Calculated properties

crystal, space group, system, experiment, functional, result
zirconium titanate, "Pc, #7", lattice parameters set to HfZrO₄ values, "unstrained ZrTiO4 (alloy, Pbcn): band gap 3.65 eV (diffuse reflectance at room temperature)", PBE, calculated smallest direct gap 2.816 eV
HgMnTe₂, "P3̄m1, #164", -, -, r²SCAN, calculated band gap 0.00 eV
Mo₂SSe₃, "P2/m, #10", "[010], [001] shear strain component = +4.5%", -, r²SCAN+D3(BJ), energy relative to the unstrained cell 2.054 meV/atom; shear stress 0.693 GPa
ScSnSe₂I, "I4̄m2, #119", -, -, MACE-MPA-0 (machine-learned potential), elastic constant C44 9.79 GPa